Calculated properties

Compound, Space group, Case, experimental value, Functional, Remark, Highest zone-center phonon [cm⁻¹]
BeAu2SiTe4, I-42m, -, -, MACE-MPA-0 (machine-learned potential), without LO-TO splitting, 417
PbGe4Se5, Immm, -, -, SevenNet-l3i5 (machine-learned potential), without LO-TO splitting, 178
Sc2Rh4ZnPb, R-3m, -, -, PBEsol, without LO-TO splitting, 251
cinnabar-type mercuric selenide, -, at p = 1 GPa, "HgSe (F-43m) at ambient pressure: highest zone-centre phonon 133 cm⁻¹ (90 K, Raman scattering)", LDA, without LO-TO splitting, 210
ZrTa2C, Cmmm, -, -, MACE-MPA-0 (machine-learned potential), without LO-TO splitting, 440
Ga5Al2P5Sb2, R3m, -, -, MACE-MPA-0 (machine-learned potential), without LO-TO splitting, 423
C6H8N2O2, P21/c, at p = 6 GPa, -, PET-OMat-S+D3(BJ) (machine-learned potential), without LO-TO splitting, 3150
ordered ZnSe0.2Te0.8, I-4m2, -, -, MACE-MPA-0 (machine-learned potential), without LO-TO splitting, 199
Zr6In2N, P4/mmm, -, -, PET-OMat-S (machine-learned potential), without LO-TO splitting, 503
Ni5AuIn2, I4/mmm, -, -, PBEsol, without LO-TO splitting, 260
Cu6NbVTe8, P-4m2, -, -, MACE-MPA-0 (machine-learned potential), without LO-TO splitting, 273
Lu3NbO7, Pnma, -, -, MACE-MPA-0 (machine-learned potential), without LO-TO splitting, 886
Cd2HgSeTe2, Imm2, -, -, PET-MAD-S 1.6 (machine-learned potential), without LO-TO splitting, 135
Li2Cu2CrTe4, C2/m, -, -, PET-OMat-S (machine-learned potential), without LO-TO splitting, 278
Ti5Mg4, I4/mmm, -, -, MACE-MPA-0 (machine-learned potential), without LO-TO splitting, 262
Cs2MgGe, Cmcm, -, -, MACE-MPA-0 (machine-learned potential), without LO-TO splitting, 276